compound; symmetry; case; functional; calculated minimum vertical band gap [eV]; experiment
CdZnSSe; P3m1; -0.5% biaxial strain parallel to (0001); HSE06@PBE; 1.998; Cd0.5Zn0.5S0.5Se0.5 (wurtzite, P63mc): band gap = 2.45 eV (film, 300 K, optical transmission)